According to evGW0 from r²SCAN, MgSiH2F8 (space group P-1) has a least direct gap by evGW0 of 14.29 eV.
According to evGW0 from PBE, Bi2Ge3Te6 (space group R-3m, #166) has a least direct gap by evGW0 of 0.94 eV. As measured, Bi2Ge3Te6 (R-3m) has a band gap of 0.24 eV (0 K, intrinsic conductivity against temperature).
According to evGW0 from r²SCAN, NaH2P3O6F6 (space group C2/c, #15) has a least direct gap by evGW0 of 10.89 eV.
At the evGW0 from r²SCAN level, TiCaN2 (space group Pmmn, #59) shows a least direct gap by evGW0 of 2.22 eV.
According to evGW0 from PBE, RbNaPdH2 (space group P4/nmm) has a least direct gap by evGW0 of 1.90 eV.
According to evGW0 from r²SCAN, Sc2BaSe4 (space group Cmcm, #63) has a least direct gap by evGW0 of 2.56 eV.
According to evGW0 from PBE, IrZrSb (space group F-43m, #216) has a least direct gap by evGW0 of 2.07 eV. Measurements on it find a smallest direct gap of 1.9 eV (powder, diffuse reflectance).
At the evGW0 from r²SCAN level, MgSO4 (space group Pnma, #62) shows a least direct gap by evGW0 of 10.18 eV.